Simulation summary

| formula | symmetry | system | method | remark | result | experimental value |
|---|---|---|---|---|---|---|
| SnSi2C3 | P3m1 | - | GGA-PBEsol | - | electron effective mass 0.31 m_e | - |
| C1 Cr2 N1 Nb2 | P4mm | -2.25% biaxial strain in the (001) plane | PET-OMAD-S (machine-learned potential) | - | strain-induced change in total energy 22.57 meV per atom; average in-plane normal stress (+ tensile, − compressive) -15.44 GPa | - |
| cubic perovskite lead metastannate | Pm-3m | at 7.5 GPa | r²SCAN | - | calculated minimum vertical band gap 3.515 eV | PbSnO3 (Fd-3m) at ambient pressure: band gap 2.8 eV (powder, UV-vis diffuse reflectance) |
| cobalt | Fm-3m | - | r²SCAN | - | K0 207 GPa | bulk modulus 187 GPa (fcc) |
| ordered Mg0.25Zn0.75O | Cm | - | rigid-ion Morse (force field) | - | average volume per atom 11.7 Å³ per atom | - |
| Mn1 P1 Ta1 | P4/nmm | - | PET-OMat-S (machine-learned potential) | - | lowest optical-branch frequency at the BZ center (negative for an imaginary mode) 99.34 1/cm | - |
| Al1 In1 N3 Sc1 | C2/m | - | r²SCAN | - | calculated band gap Eg 2.74 eV | - |
| Au2 O4 Pb1 | I4_1/a | - | GGA-PBE | - | electron effective mass 1.22 m_e | - |
| As1 Te1 | Fm-3m | +2.4% uniaxial strain along [111] | GGA-PBE | doubtful | density of states within about 0.2 eV of the Fermi energy 0.577 states/eV per atom; mean carrier speed at the Fermi energy 14.16 10⁵ m/s; strain-induced change in total energy 1.313 meV per atom | - |
| Cu2 Ni1 Se3 | P-6m2 | - | GGA-PBE | - | unit cell dimension a 3.994 Å; c lattice constant 17.36 Å; density 5.854 g/cm3; average nearest-neighbor distance 2.368 Å; d_min(Se–first shell) 2.306 Å; longest Se–X distance (X = first-shell neighbor) 2.492 Å | - |
| ordered Na0.5Li0.5NbS3 | R3 | - | GGA-PBE | - | electron effective mass 0.61 m_e | - |
| Mo1 O9 W2 | Cmmm | +1.5% uniaxial strain along [001] | r²SCAN | - | longest Mo–X distance (X = first-shell neighbor) 1.926 Å; average strain perpendicular to the loading direction -0.108 % | - |
| SnAl2GeO6 | R3 | +2.4% biaxial strain in the (0001) plane, other dimensions held | WC | - | calculated band gap Eg 1.27 eV | - |
| lanthanum scandate | P3m1 | - | SCAN | - | calculated minimum vertical band gap 4.249 eV | LaScO3 (Pnma): band gap 6.0 eV (onset of optical conductivity) |
| Ga1 N3 Sc2 | P-3m1 | -2.4% uniaxial strain along [11-20], other dimensions held | GGA-PBEsol | without LO-TO splitting | top zone-centre optical mode 669 1/cm | - |
| Nb4 Ru8 Ta1 Ti3 | P4mm | +1% biaxial strain in the (100) plane | GGA-PBE | doubtful | strain-induced change in total energy 3.336 meV per atom | - |